First-principles data

Q: What does r²SCAN give for Mo2WTaSi8 (No. 47)?
A: The electron-phonon resistivity at 300 K is 24.1 μΩ·cm.

Q: What does r²SCAN give for CdBe5S5Se (P3m1)?
A: The crystallographic density Dx is 3.334 g/cm3, the average nearest-neighbor distance is 2.145 Å, the unit-cell parameter a is 3.568 Å, the c is 17.92 Å and the average distance from the Be site to its 4 nearest neighbors is 2.162 Å.

Q: What does GGA-PBEsol give for ZrIr2Zn (P4/mmm) (+1.5% biaxial strain in the (110) plane) (remark: without LO-TO splitting)?
A: The top zone-centre optical mode is 223 cm⁻¹.

Task: estimate the GGA-PBEsol result for Ag2Cu3Sr (No. 191) (remark: without LO-TO splitting).
Answer: top zone-centre optical mode 227 cm⁻¹

Q: What does r²SCAN give for ordered Cd0.5Zn0.5O (No. 21) (remark: without LO-TO splitting)?
A: The top zone-centre optical mode is 530 cm⁻¹.

Task: estimate the MN15-L result for AlGaIn2Se4 (No. 5).
Answer: electron effective mass 0.40 m0

Q: What does PBEsol+D3(BJ) give for Ag2B (No. 225)?
A: The N(E) within ~0.4 eV of EF is 0.407 states/eV per atom.

Task: estimate the vdW-DF3-opt2 result for Cs4H3Br (Pmmm).
Answer: V/N 36.4 Å3/atom

Q: What does r²SCAN+rVV10 give for CGe3Si (No. 44)?
A: The calculated VBM–CBM gap is 0.00 eV.

Task: estimate the GGA-PBEsol result for manganese aluminum boride MAB phase.
Answer: V/N 8.8 Å3/atom
Measurements on it find a volume of 9.35 Å³/atom (diffraction).

Q: What does PET-OMat-S (machine-learned potential) give for Zn3MgS2Te2 (No. 5) (+1.6% [100] uniaxial strain, lateral dimensions fixed)?
A: The strain energy is 1.545 meV per atom and the uniaxial stress σ (positive in tension) is 1.206 GPa.

Task: estimate the GGA-PBEsol result for MgGa2Se2STe (P1) (remark: doubtful).
Answer: direction-averaged hole mass mh (harmonic mean) 0.404 m0

Task: estimate the r²SCAN result for Zn2Mg2SSe3 (No. 156) (under uniaxial strain of -2% in the [11-20] direction).
Answer: strain averaged over the two transverse directions 0.606 %

Task: estimate the r²SCAN+rVV10 result for B2 CoFe (Pm-3m).
Answer: net spin moment 2.40 Bohr magnetons per atom
As measured, it has a saturation moment per atom of 2.4 μB (nearly complete atomic order).

Q: What does PET-OMat-S (machine-learned potential) give for NbV2 (Fd-3m)?
A: The longitudinal sound speed in the polycrystalline material is 5.589 km/s, the polycrystalline transverse sound velocity is 2.358 km/s and the elastic Debye temperature θD is 319.8 K.

Task: estimate the MACE-MPA-0 (machine-learned potential) result for MgCu2SiOTe3 (Cm) (remark: without LO-TO splitting).
Answer: top zone-centre optical mode 746 cm⁻¹